First-principles data

ordered Ba₀.₅Sr₀.₅O₂ (P4/mmm), 1:1 superlattice
functional: DFT (PBE)
computed VBM–CBM gap: 2.62 eV

ordered Na₀.₅Li₀.₅Ta₀.₅Nb₀.₅O₃ (R3), 2:2 superlattice
functional: DFT (PBE)
remark: doubtful: it includes the strain energy of another functional's geometry
formation enthalpy: -2.57 eV atom⁻¹

Sn2Si3Ge3 (Pm), 1 + 1 superlattice
functional: SevenNet-l3i5 (machine-learned potential)
Hill shear modulus: 26.84 GPa
Young's modulus (Voigt–Reuss–Hill average): 70.43 GPa
maximum zone-centre vibrational frequency of the computational cell: 422.8 cm^-1

CdZn3SeSTe2 (P3m1), 2 + 2 superlattice
functional: DFT-LDA
average volume per atom: 24.8 Å³/atom

HfTiC2 (P-6m2)
functional: MACE-MPA-0 (machine-learned potential)
remark: doubtful: it relaxed to a cell whose proportions differ from the given one's by over 8%
C44: 120.5 GPa
maximum zone-centre vibrational frequency of the computational cell: 594.4 cm^-1
VRH Poisson's ratio: 0.254
isotropic aggregate VP: 6.741 km/s
S-wave velocity of the polycrystalline material: 3.871 km/s
θD from elastic constants: 567.0 K

TaSiC2 (P63mc)
functional: revTPSS
average DOS within approximately ±0.4 eV of the Fermi level: 0.329 states/eV per atom

SnPbSeTe (P4/mmm)
functional: r2SCAN meta-GGA
lattice parameter a: 4.466 angstrom
unit-cell edge length c: 6.278 angstrom
mass per unit volume: 7.062 g/cm³
mean nearest-neighbour (NN) spacing: 3.139 angstrom
mean bond length at the Te site for 6-fold coordination: 3.151 angstrom

SnZnTe2, sheet
functional: r²SCAN+D3(BJ)
lattice parameter a: 4.269 angstrom
mean nearest-neighbour (NN) spacing: 2.706 angstrom
thickness t measured between outermost atomic centres: 5.060 angstrom

GeSiO4 (P21)
functional: DFT (PBE)
conduction-band effective mass: 0.57 m₀

TaS₂, two-dimensional (2D) nanosheet, bilayer, 180° twist, S above a hollow site
functional: r2SCAN meta-GGA
electron work function: 6.08 eV

Al₃PSbAs (Pmm2), 1:1 superlattice
functional: DFT (PBEsol)
formation enthalpy: -0.34 eV atom⁻¹

CuAl₂S₄, two-dimensional (2D) nanosheet, two stacked monolayers, same orientation, sulfur above deeper-lying sulfur
functional: PBEsol+D3(BJ)
remark: doubtful
electron work function: 6.65 eV

Hf₂SO (P6̄m2)
functional: DFT (PBE)
formation enthalpy: -1.79 eV atom⁻¹

TaNbCN (P3m1), 1:1 superlattice
functional: PET-MAD-S 1.6 (machine-learned potential)
Hill shear modulus: 154.1 GPa
Young's modulus (Voigt–Reuss–Hill average): 385.8 GPa
maximum zone-centre vibrational frequency of the computational cell: 666.5 cm^-1

VS2, sheet, two layers, turned 180°, S over S
functional: DFT-LDA
average DOS within approximately ±0.2 eV of the Fermi level: 0.866 states/eV per atom
spin polarisation near the Fermi level: -10.97 %
highest spin magnetic moment among all atomic sites: 0.392 Bohr magnetons

ordered In₀.₅Ga₀.₅Se, two-dimensional (2D) nanosheet, bilayer, parallel stacking, Se over In
functional: PBEsol+D3(BJ)
remark: doubtful
ionization energy: 5.59 eV

Sb₂SSeTe, two-dimensional (2D) nanosheet, double layer, interlayer rotation 180°, Te at the Sb top site
functional: PBEsol+D3(BJ)
computed VBM–CBM gap: 0.36 eV

WSeTe, two-dimensional (2D) nanosheet, double layer, interlayer rotation 180°, Te at the W top site
functional: r2SCAN meta-GGA
remark: doubtful
electron affinity: 4.58 eV

ordered InTe₀.₅Se₀.₅, two-dimensional (2D) nanosheet, bilayer, parallel stacking, Se over Te
functional: optB88-vdW
computed VBM–CBM gap: 0.66 eV

Ga₂AlBN₂As₂ (Pm), 1:1 superlattice
functional: DFT (PBEsol)
mass per unit volume: 5.069 g/cm³
mean nearest-neighbour (NN) spacing: 1.887 angstrom
lattice parameter a: 5.665 angstrom
lattice constant b: 3.366 angstrom
unit-cell edge length c: 6.100 angstrom
angle β between the conventional lattice vectors a and c: 90.25 deg

marcasite-type RuSb₂
functional: DFT (PBE)
computed VBM–CBM gap: 0.00 eV
measured: band gap 0.3 eV (powder, 300 K, thermal activation of conductivity)

SbGaSe₂S, two-dimensional (2D) nanosheet, double layer, interlayer rotation 180°, Se at the S top site
functional: PBE+D3
remark: doubtful
electron affinity: 4.87 eV

BiSbSe₂Te, two-dimensional (2D) nanosheet, parallel-stacked bilayer, Se on top of Se
functional: MACE-MPA-0+D3(BJ) (machine-learned potential)
bilayer E_bind per unit area: 0.201 J/m^2

TiSSe, sheet, two layers, parallel, S over Ti
functional: PBE+D3(BJ)
average DOS within approximately ±0.2 eV of the Fermi level: 0.248 states/eV per atom
bilayer E_bind per unit area: 0.439 J/m^2

ZrSSe (P3m1)
functional: PBE+D3(BJ)
remark: doubtful
average volume per atom: 23.1 Å³/atom

NbNI, two-dimensional (2D) nanosheet
functional: PBE+D3(BJ)
formation enthalpy: -0.37 eV atom⁻¹

AlSb
functional: GW (G0W0 from PBE)
computed VBM–CBM gap: 1.71 eV
measured: band gap 1.6 eV (zincblende, 0 K)

TiTe₂, two-dimensional (2D) nanosheet, bilayer, one layer rotated by 180°, Te over deeper-lying Te
functional: rSCAN
electron work function: 4.93 eV

ordered InP₀.₅Sb₀.₅ (P4̄m2)
functional: PET-MAD-S 1.6 (machine-learned potential)
Hill shear modulus: 24.39 GPa
Young's modulus (Voigt–Reuss–Hill average): 63.36 GPa
C11: 90.88 GPa
C12: 25.06 GPa
C13: 41.41 GPa
C33: 74.95 GPa

Ga4AsPSb2 (P-4m2), 1 + 1 superlattice
functional: DFT (PBE)
remark: doubtful
Hill shear modulus: 28.91 GPa
Young's modulus (Voigt–Reuss–Hill average): 73.61 GPa
C11: 86.04 GPa
C12: 38.54 GPa
C13: 37.13 GPa
C33: 88.72 GPa

CdB (P6₃/mmc)
functional: DFT (PBEsol)
mass per unit volume: 6.904 g/cm³
mean nearest-neighbour (NN) spacing: 2.136 angstrom
lattice parameter a: 4.617 angstrom
unit-cell edge length c: 3.211 angstrom
mean bond length at the Cd site for 3-fold coordination: 2.666 angstrom

MoS₂, two-dimensional (2D) nanosheet, 2L, θ = 180°, S atop S
functional: DFT-LDA
ionization energy: 5.90 eV